Simulation summary

Calculations on Ti3HfBa6O14 [Amm2] (same cell size and shape as Ba6HfZr3O14) with PBEsol yield an average electron effective mass of 0.72 m0. With r2SCAN+D3(BJ), we obtain for TiSHI [R3m] a calculated min. direct gap of 1.485 eV. Calculations on Zr3Ta4C7 [R3m] (-1.5% biaxial strain in the (0001) plane) with vdW-DF-cx yield a DOS within ~0.4 eV of E_F of 0.275 states/eV per atom. With r2SCAN, we obtain for Al9CoRuMo [R3] a DOS within ~0.4 eV of E_F of 0.311 states/eV per atom, a spin polarization near E_F of -41.96 % and a maximum atom-resolved spin moment of 1.322 Bohr magnetons. Calculations on Ni2CoFe [I4/mmm] ((001)-plane biaxial strain: -2.4%) with r2SCAN yield an out-of-plane strain normal to (001) of 2.221 %. With MACE-MPA-0 (machine-learned potential), we obtain for Ni7Pt5 [C222] a shear modulus (VRH average) of 81.91 GPa, a Young's modulus (Voigt–Reuss–Hill average) of 218.5 GPa, an energy difference ΔE with respect to the P2 phase of 16.89 meV per atom, a Voigt-Reuss-Hill Poisson ratio ν_VRH of 0.334, an aggregate compressional wave velocity V_P of 4.750 km s⁻¹ and an isotropic aggregate V_S of 2.373 km s⁻¹. Calculations on NiPd3Co2 [C2/m] with MACE-MPA-0 (machine-learned potential) yield a shear modulus (VRH average) of 81.84 GPa, a Young's modulus (Voigt–Reuss–Hill average) of 212.6 GPa, a Voigt-Reuss-Hill Poisson ratio ν_VRH of 0.299, an aggregate compressional wave velocity V_P of 5.278 km s⁻¹, an isotropic aggregate V_S of 2.826 km s⁻¹ and an elastic Debye temperature θ_D of 395.7 K. Calculations on Sn7Fe5 [I4mm] with MS-PBEl yield a magnetization M of 0.96 μB per atom. Calculations on GeSc2S4 [Fmmm] with LDA (remark: doubtful: it includes the strain energy of another functional's geometry) yield an energy relative to the ordered I-4m2 structure of 40.62 meV per atom. With PBEsol, we obtain for SnMgN2 [Cm] a shear modulus (VRH average) of 58.38 GPa, a Young's modulus (Voigt–Reuss–Hill average) of 151.8 GPa, a Voigt-Reuss-Hill Poisson ratio ν_VRH of 0.300, an aggregate compressional wave velocity V_P of 6.348 km s⁻¹ and an isotropic aggregate V_S of 3.391 km s⁻¹. With SOGGA, we obtain for AuLa3N3 [P4/mmm] (ε_[100] = +2.25%, uniaxial) a V/N of 17.9 Å³ per atom. Calculations on SnReF6 [R-3] (on the lattice of PbReF6) with vdW-DF yield an average electron effective mass of 2.06 m0. Calculations on HgPb2STeSe [Cm] with PBEsol (remark: without LO-TO splitting) yield a top zone-centre optical mode of 200 cm⁻¹. Calculations on C12H12S4 [C2/m] (under an applied pressure of 4.5 GPa) with rVV10 yield an average electron effective mass of 1.48 m0. Calculations on ordered Rb0.5K0.5N3 [I422] with PBEsol yield a unit-cell parameter a of 6.173 Å, a cell length c of 7.269 Å, a density ρ of 2.501 g/cc and an average nearest-neighbour interatomic distance of 1.642 Å. Calculations on ordered Mg0.5Hg0.5Te [Pmn21] (ε_[010] = -1.5%, uniaxial) with HSE06 yield a calculated E_gap of 1.31 eV. With r2SCAN+D3(BJ), we obtain for C12H12O4 [C2/m] (under an applied pressure of 4.5 GPa) a V/N of 7.2 Å³ per atom. Measurements on C12H12O4 (C2/m) at ambient pressure find a volume of 9.20 Å³/atom (293 K, diffraction). With r2SCAN, we obtain for SnMgN2O8 [C2/m] a V/N of 10.2 Å³ per atom. With HSE03, we obtain for TaNa3F8 [C2/c] (under an applied pressure of 2 GPa) a calculated E_gap of 6.85 eV. With HSEsol, we obtain for AlBaBr6 [Fm-3m] (same cell size and shape as CaAlBr6) a calculated E_gap of 0.00 eV. Calculations on Fe3GeO4 [I-42m] with OFR2 (remark: not the ground state) yield a calculated E_gap of 0.00 eV. With MACE-MPA-0 (machine-learned potential), we obtain for SnSrSe2 [Pmc21] (remark: without LO-TO splitting) a top zone-centre optical mode of 166 cm⁻¹. Calculations on InGa3N3Sb [Cm] (+1.2% biaxial strain in the (001) plane) with PBEsol yield a V/N of 18.7 Å³ per atom. With PBEsol, we obtain for Sn3Pd2RuMg3 [P-62m] (remark: doubtful) a DOS within ~0.2 eV of E_F of 0.475 states/eV per atom. With r2SCAN, we obtain for Ni3AuO [Pm-3m] a ΔH_f of -0.26 eV/atom. With r2SCAN, we obtain for Al2ScLaO6 [P-3m1] (ε_[11-20] = +1.5%, uniaxial) a median energy of optical transitions of 9.616 eV, an energy difference ΔE with respect to the unstrained lattice of 0.946 meV per atom and a longitudinal stress in uniaxial tension (+) or compression (−) of 1.842 GPa. Calculations on MoTaN2 [Pmm2] with PET-MAD-S 1.6 (machine-learned potential) yield a ΔH_f of -0.89 eV/atom. With MACE-MPA-0 (machine-learned potential), we obtain for NiPt3Te4 [Fmmm] (+3% biaxial strain in the (001) plane) an energy difference ΔE with respect to the unstrained lattice of 10.90 meV per atom and an average in-plane stress (tensile positive) of 2.217 GPa. Calculations on LiAgC2 [P-6m2] (+3% biaxial strain in the (0001) plane, other dimensions held) with HSE12 yield a calculated min. direct gap of 3.847 eV and a hole eff. mass (directional harmonic avg.) of 1.305 m0. With MACE-MPA-0 (machine-learned potential), we obtain for MnFe5Al4 [P4/mmm] an elastic constant C44 of 139.9 GPa, a Voigt-Reuss-Hill Poisson ratio ν_VRH of 0.243, an aggregate compressional wave velocity V_P of 6.404 km s⁻¹, an isotropic aggregate V_S of 3.730 km s⁻¹ and an elastic Debye temperature θ_D of 545.3 K. With M06-SX, we obtain for K2BaIrO4 [I-4m2] (+2% biaxial strain in the (001) plane, other dimensions held) a maximum atom-resolved spin moment of 1.846 Bohr magnetons. Calculations on ordered Ta0.3Nb0.7 [C2/m] with PBEsol yield a V/N of 17.6 Å³ per atom.